Within HSE06@PBE, AlB2N3 [Imm2] is found to have a theoretical minimum vertical band gap of 4.728 eV. Within DFT (r2SCAN), a free-standing 2D crystal of ordered W0.5Mo0.5S2 is found to have a theoretical minimum vertical band gap of 1.815 eV. Within HSE06@PBE, ordered Mg0.75Zn0.25O [P3m1] is found to have a theoretical minimum vertical band gap of 4.046 eV. MoWS2Se2 [Pm] (under biaxial strain of -1.5% in the (001) plane) was studied in HSE06@PBE, where its theoretical minimum vertical band gap equals 1.820 eV. Experimentally, MoWS2Se2 (alloy, P63/mmc) has an optical gap of 1.74 eV (nanostructure, UV-Vis absorbance). SnSrS3 [R3m] was studied in HSE06@PBE, where its theoretical minimum vertical band gap equals 1.014 eV. Within HSE06@PBE, cubic AlBiO3 is found to have a theoretical minimum vertical band gap of 3.042 eV. ScGe2SbSe5 [P3m1] was studied in rVV10, where its theoretical minimum vertical band gap equals 0.671 eV. Within DFT (PBE), a free-standing 2D crystal of GaGe2SbS5 (cell parameters taken from ScGe2SbS5) is found to have a theoretical minimum vertical band gap of 0.750 eV. LiSbO2 [P4mm] (-1.6% [110] uniaxial strain) was studied in HSE06@PBE (remark: doubtful: the step to a band edge, which was taken from another method's bands, may not hold here), where its theoretical minimum vertical band gap equals 2.324 eV. Within PBE0@PBE, ordered In0.75Ga0.25P [P-43m] (uniaxially strained by -3% along [111], zero transverse strain) is found to have a theoretical minimum vertical band gap of 2.343 eV. As measured, In0.75Ga0.25P (P63mc) has a band gap of 1.6 eV (nanostructure, 10 K, photoluminescence assigned to band-to-band emission). Within PBE0@PBE, LuTaO4 (lutetium orthotantalate) [Pc] is found to have a theoretical minimum vertical band gap of 6.323 eV. ZnTe (zinc telluride) [P6_3mc] was studied in PW91, where its theoretical minimum vertical band gap equals 1.041 eV. When ZnTe (F-43m) is measured, the band gap is 2.26 eV (bulk). Within HSE06@PBE, ordered SnS0.75Se1.25 [Cm] (under biaxial strain of -4.5% in the (010) plane, other dimensions fixed) is found to have a theoretical minimum vertical band gap of 0.924 eV. Within GW (G0W0 from PBEsol), ordered Cd0.25Zn0.75S [P-43m] is found to have a theoretical minimum vertical band gap of 2.703 eV. In experiments on Cd0.25Zn0.75S (alloy, P63mc), the band gap is 3.2 eV (film, optical absorption). Within HSE06@PBE, ordered Ga0.5Al0.5As [P3m1] (under biaxial strain of +1.2% in the (0001) plane) is found to have a theoretical minimum vertical band gap of 1.553 eV. VTa3O10 [Pm] was studied in HSEsol, where its theoretical minimum vertical band gap equals 2.715 eV. ordered PbS0.5Se0.5 [Pmm2] (+0.5% [010] uniaxial strain) was studied in WC (remark: doubtful), where its theoretical minimum vertical band gap equals 0.256 eV. Measurements on unstrained PbS0.5Se0.5 (alloy, Fm-3m) find a band gap of 0.33 eV (300 K). Within PBE+D3(BJ), ordered ZnSe0.5Te0.5 [P3m1] is found to have a theoretical minimum vertical band gap of 0.566 eV. As measured, ZnSe0.5Te0.5 (alloy, F-43m) has a band gap of 2.3 eV. Within PBE+D2, stishovite (SiO2) [P42/mnm] is found to have a theoretical minimum vertical band gap of 5.076 eV. As measured, it has an optical gap of 8.75 eV (single crystal, 290 K, optical absorption threshold). Cd3H4O5 [P-3m1] was studied in HSE06@PBE, where its theoretical minimum vertical band gap equals 2.268 eV. Within DFT (r2SCAN), AlGaPSb [R3m] (under biaxial strain of +3% in the (10-10) plane, other dimensions fixed) is found to have a theoretical minimum vertical band gap of 0.521 eV. BaSrTi2O6 (BST 50/50) [Fm-3m] (+1.6% [001] uniaxial strain) was studied in DFT (PBEsol), where its theoretical minimum vertical band gap equals 1.655 eV. Experimentally, BaSrTi2O6 (alloy, Pm-3m) has a smallest direct gap of 3.96 eV (film, optical transmittance). Within revPBE, GeO2 [P6422] (on the lattice of TiO2) is found to have a theoretical minimum vertical band gap of 1.570 eV. Measurements on unstrained GeO2 (rutile, P42/mnm) find a band gap of 4.68 eV (10 K, optical absorption). BiFeO3 (bismuth iron oxide) [R3c] (spins antiparallel between neighbouring (0001) planes) was studied in DFT (r2SCAN), where its theoretical minimum vertical band gap equals 1.900 eV. HfZrCl8 [P2] (+2% biaxial strain in the (100) plane) was studied in HSE06@PBE, where its theoretical minimum vertical band gap equals 5.255 eV. Within HSE06@PBE, WMoO4 [Cm] is found to have a theoretical minimum vertical band gap of 2.145 eV. NiPS3 [C2/m] (-1% biaxial strain in the (001) plane) was studied in hybrid DFT (HSE06), where its theoretical minimum vertical band gap equals 2.989 eV and its highest spin moment of any atom equals 1.484 μ_B. In the lab, unstrained NiPS3 (C2/m) shows a band gap of 1.6 eV. In the lab, unstrained NiPS3 (monoclinic layered honeycomb, C2/m) shows an ordered moment of 1.05 μB (for Ni, quoted from earlier experiment). Within GW (G0W0 from PBE), Al2ScGa3N6 [P31m] (under biaxial strain of +1% in the (0001) plane) is found to have a theoretical minimum vertical band gap of 3.701 eV. Within GFN1-xTB (tight binding), MoWS3Se [R3m] is found to have a theoretical minimum vertical band gap of 0.614 eV. LaAgOS (lanthanum silver oxysulfide) [P4/nmm] was studied in HSE06@PBE, where its theoretical minimum vertical band gap equals 2.513 eV. K2ClI [Amm2] was studied in HSE06@PBE, where its theoretical minimum vertical band gap equals 4.932 eV. Within HSE06@PBE, ZrHfGe2O8 [I-4m2] is found to have a theoretical minimum vertical band gap of 6.206 eV.